Calculated properties

1T-PdTe₂, at 1 gigapascals
functional: GGA-PBE
mean atomic volume: 24.7 Å³/atom
expt.: PdTe2 (P-3m1) at ambient pressure: volume = 23.90 Å³/atom (113 K, diffraction)

HgAs2O6 (P-31m)
functional: PET-OMAD-S (machine-learned potential)
mean atomic volume: 11.7 Å³/atom
expt.: volume = 11.28 Å³/atom (293 K, diffraction)

Al₃AsSb₂ (P3m1)
functional: GGA-PBEsol
mean atomic volume: 27.1 Å³/atom

zinc-blende BP (F-43m)
functional: WC
mean atomic volume: 11.6 Å³/atom
expt.: volume = 11.77 Å³/atom (diffraction)

InAuPtSn (P3m1)
functional: r²SCAN
mean atomic volume: 21.4 Å³/atom

w-BN (P6₃mc)
functional: GGA-PBEsol
mean atomic volume: 5.9 Å³/atom
expt.: BN (F-43m): volume = 5.91 Å³/atom (diffraction)

rock-salt BaSe (Fm-3m), -2% biaxial strain in the (001) plane
functional: GGA-PBEsol
mean atomic volume: 34.1 Å³/atom
expt.: unstrained BaSe (Fm-3m): volume = 35.94 Å³/atom (diffraction)

fcc Pt
functional: GGA-PBEsol
mean atomic volume: 15.0 Å³/atom
expt.: volume = 15.08 Å³/atom (diffraction)

ScGaN2 (R-3m)
functional: r²SCAN
mean atomic volume: 10.5 Å³/atom

cadmoselite (CdSe), at 0.5 gigapascals
functional: GGA-PBE
mean atomic volume: 29.7 Å³/atom
expt.: CdSe (P63mc) at ambient pressure: volume = 28.05 Å³/atom (diffraction)

InAl2PAs2 (P3m1), -1.5% uniaxial strain along [1-100]
functional: GFN1-xTB (tight binding)
mean atomic volume: 23.0 Å³/atom

diamond-cubic Ge, at 3 gigapascals
functional: PET-OMAD-S (machine-learned potential)
mean atomic volume: 21.9 Å³/atom
expt.: Ge (Fd-3m) at ambient pressure: volume = 22.64 Å³/atom (298 K, diffraction)

alpha-CsCl (Pm-3m)
functional: LDA
mean atomic volume: 31.2 Å³/atom
expt.: volume = 34.84 Å³/atom (diffraction)

GaInNAs (P3m1)
functional: LDA
mean atomic volume: 18.1 Å³/atom

Pb₃SnTe₄ (Pm-3m)
functional: GGA-PBEsol
mean atomic volume: 32.7 Å³/atom

zinc-blende InSb (F-43m)
functional: PET-OMAD-S (machine-learned potential)
mean atomic volume: 34.6 Å³/atom
expt.: volume = 33.98 Å³/atom (diffraction)

Al (Fm-3m), biaxially strained by +1.5% in the (001) plane
functional: EAM (force field)
mean atomic volume: 16.8 Å³/atom
expt.: unstrained Al (Fm-3m): volume = 16.60 Å³/atom (diffraction)

CsLaS2 (R-3m)
functional: LDA
mean atomic volume: 30.6 Å³/atom

AlV₂C MAX phase, at 6 gigapascals
functional: PET-MAD-S 1.6 (machine-learned potential)
mean atomic volume: 11.4 Å³/atom

sederholmite (NiSe)
functional: GGA-PBE
mean atomic volume: 15.5 Å³/atom
expt.: volume = 15.55 Å³/atom (diffraction)

NaCl-type NaBr, uniaxial [001] strain of -1%
functional: GGA-PBEsol
mean atomic volume: 25.7 Å³/atom
expt.: unstrained NaBr (Fm-3m): volume = 26.64 Å³/atom (diffraction)

hexagonal NbB₂, at 8 gigapascals
functional: GGA-PBEsol
mean atomic volume: 8.9 Å³/atom

VSi₃ (I4/mmm)
functional: GGA-PBEsol
mean atomic volume: 12.7 Å³/atom

NaSrSb (P-62m)
functional: rev-vdW-DF2
mean atomic volume: 31.9 Å³/atom